Computed values

monoclinic CuInSSe [Cc, No. 9]; HSE06; ρ_calc 5.192 g/cm³; average nearest-neighbour interatomic distance 2.402 Å; a 8.046 Å; lattice parameter b 8.049 Å; lattice constant c 6.995 Å; conventional-cell β 125.2 deg
CdZnSSe [R3m]; ωB97X; calculated VBM–CBM gap 6.55 eV; vs observed: Cd0.5Zn0.5S0.5Se0.5 (wurtzite, P63mc): band gap 2.43 eV (film, 300 K, optical transmission)
trigonal SrAg2Se2 [P-3m1, No. 164]; GGA-PBEsol; calculated minimum vertical band gap 0.416 eV
tetragonal Pd2CuGa [P4/mmm, No. 123]; r²SCAN+rVV10; cell volume per atom 13.6 A^3/atom
orthorhombic Cd2SnO4; r²SCAN; longest O bond length in the first coordination shell 2.446 Å
rhombohedral CuTlO2 [R-3m, No. 166]; PET-OMat-S (machine-learned potential); lowest optical phonon frequency at Γ (imaginary shown as negative) 114.9 cm⁻¹
CaTlSbI4Br2 [C2]; GGA-PBEsol (remark: doubtful); electron effective mass m* 0.59 mₑ
tetragonal HfZrCN [P4/mmm, No. 123]; OFR2; near-Fermi-level density of states (DOS, window half-width ≈ 0.2 eV) 0.233 states/eV per atom; average band velocity magnitude at EF 8.618 10⁵ m/s
trigonal Ca3SSe2 [P-3m1, No. 164], pressurized to 1 GPa; HSE06; calculated VBM–CBM gap 3.02 eV
CuMoO4-III, (010) in-plane biaxial strain of -1.5%; HSE12 (remark: not the ground state); cell volume per atom 11.1 A^3/atom; vs observed: unstrained CuMoO4 (P-1): volume 11.13 Å³/atom (diffraction)
orthorhombic Na2InGaH4 [Amm2, No. 38], uniaxially strained by +2.4% along [001]; PET-OMat-S (machine-learned potential) (remark: without LO-TO splitting); ω_max(Γ) 1580 cm⁻¹
cubic Mg3HgTe4 [P-43m, No. 215]; LDA; calculated minimum vertical band gap 1.232 eV